At the GGA-PBEsol level, Ga3Sc2AlN6 in P31m shows a heat of formation of -1.10 eV/atom.
At the r²SCAN level, GeSb2Se2Te2 in R-3m shows a heat of formation of 0.00 eV/atom.
At the GGA-PBEsol level, K2ClBr in R-3m shows a heat of formation of -1.91 eV/atom.
At the PET-OMat-S (machine-learned potential) level, a nanosheet of MgSiTe3 in R3m (1L nanosheet) (remark: doubtful: it includes the strain energy of another functional's geometry) shows a heat of formation of -0.19 eV/atom.
According to DFT-LDA, Sn3Ge2SiN8 in Pm (remark: doubtful: it includes the strain energy of another functional's geometry) has a heat of formation of -0.25 eV/atom.
Experimentally, BaSi (Cmcm) has a formation enthalpy of -100 kJ/mol (give or take 0.03, by Knudsen effusion). At the revPBE+D3(BJ) level, BaSi in Cmcm (remark: doubtful: it includes the strain energy of another functional's geometry) shows a heat of formation of -0.48 eV/atom.
At the r²SCAN level, Fe2CoPt2MnNi2 in C2/m (remark: doubtful: it includes the strain energy of another functional's geometry) shows a heat of formation of -0.22 eV/atom.
At the GGA-PBE level, Sr6PbSnO2 in P4/mmm (remark: doubtful: it includes the strain energy of another functional's geometry) shows a heat of formation of -1.43 eV/atom.